With HSE12s, we obtain for tetragonal TaNbZn₆ (P4/mmm, No. 123) a computed band gap of 0.0 eV. Calculations on Ag4CuCl5 (R3m) (+0.8% biaxial strain in the (0001) plane) with r²SCAN yield a volume of 25 Å³ per atom. Calculations on monoclinic Ti₅FeSn₂O (Cm, No. 8) with SevenNet-0 (machine-learned potential) yield a bulk modulus of 119 GPa. With TM, we obtain for monoclinic MgAg₅ (C2/m, No. 12) (remark: doubtful: it includes the strain energy of another functional's geometry) a formation energy of -0.1 eV per atom. Calculations on triclinic InGaB₂As₄ (P1, No. 1) (on the lattice of InGaB2P4) with HSE yield a computed band gap of 0.6 eV. Calculations on monoclinic In₅BN₅P (Cm, No. 8) with r²SCAN yield a lattice constant a of 18.41 Å, a lattice constant b of 3.631 Å, a lattice constant c of 5.543 Å, a density of 6.158 g/cm³, a mean distance to the nearest neighbour of 2.003 Å and a β of the conventional cell of 93.03 °. With HISS, we obtain for tetragonal Al₃Mo₂Cu (P4/mmm, No. 123) a computed band gap of 0.0 eV. Calculations on monoclinic CoMnNi₄ (Pm, No. 6) (on the lattice of CoPtNi4) with HSE yield a density of states within about 0.2 eV of the Fermi level of 0.245 states/eV per atom, a spin polarisation near the Fermi level of -14.40 % and a largest spin moment on one atom of 3.887 μB. Calculations on monoclinic In₃Al₃As₄P₂ (Cm, No. 8) (at 1.5 GPa) with GGA-PBEsol yield a volume of 24 Å³ per atom. Calculations on 2H-ScCuO₂ (P6₃/mmc, No. 194) with HLE17 yield a mean electron effective mass of 1.56 electron masses. With SCAN, we obtain for monoclinic SnMoS₄ (P2/m, No. 10) (remark: doubtful: it includes the strain energy of another functional's geometry) a formation energy of -0.5 eV per atom. With GW (G0W0 from r2SCAN), we obtain for rhombohedral BaAl₂ZrO₆ (R32, No. 155) a computed band gap of 4.9 eV. Calculations on tetragonal AgIn₃As₂Te₂ (P4̄m2, No. 115) (+2.25% shear strain between [001] and [100]) with r²SCAN yield an energy relative to the unstrained cell of 1.104 meV/atom and a shear stress of 0.521 GPa. With PET-OMat-S (machine-learned potential), we obtain for tetragonal Mg₃RuAu₂ (P4/mmm, No. 123) a shear modulus (Hill average) of 34.45 GPa, a Young's modulus (Hill average) of 91.77 GPa, an elastic constant C11 of 109.7 GPa, an elastic constant C12 of 86.01 GPa, an elastic constant C13 of 72.75 GPa and an elastic constant C33 of 136.5 GPa. With r²SCAN, we obtain for GaAl2N3 (Amm2) (on the lattice of InAl2N3) a hole mass (harmonic mean over directions) of 0.405 m_e. With HSEsol, we obtain for trigonal Cs₂LiCoI₆ (P3̄m1, No. 164) a computed band gap of 1.7 eV. With r2SCAN+D3(BJ), we obtain for triclinic C₁₄H₁₂O₈S₄ (P1̄, No. 2) (at 1.5 GPa) a computed band gap of 0.8 eV. With HSE, we obtain for Pb5SnSe3S3 (P4/mmm) a volume of 28 Å³ per atom. Calculations on P2Se3S (Cm) with LDA yield a computed band gap of 0.5 eV. With DSH, we obtain for orthorhombic ScBiO₄ (Cmmm, No. 65) (at 6 GPa) a computed smallest direct gap of 3.087 eV. Calculations on monoclinic TiNb₂NiSi₄ (Pm, No. 6) with GGA-PBEsol yield a formation energy of -0.5 eV per atom. Calculations on NdGaO3 (Pnma) (+3% biaxial strain in the (001) plane, other dimensions held) with GGA-PBEsol yield a largest spin moment on one atom of 2.841 μB. When NdGaO3 (Pnma) is measured, the ordered moment is 1.1 μB (for Nd, roughly, below about 1 K, by neutron diffraction, on a powder). With HSE, we obtain for orthorhombic LiLa₂O₃H (Immm, No. 71) (+3% shear strain between [100] and [010]) a mean distance to the nearest neighbour of 2.112 Å, a shortest distance from H to its first shell of neighbours of 1.778 Å and a longest distance from H to its first shell of neighbours of 1.778 Å. With r²SCAN, we obtain for rhombohedral MgLa₄Ag₂Zn (R3̄m, No. 166) a density of 6.308 g/cm³, a mean distance to the nearest neighbour of 3.209 Å, a lattice constant a of 5.439 Å, a lattice constant c of 26.54 Å and a mean distance from the La site to its first shell of neighbours of 3.447 Å.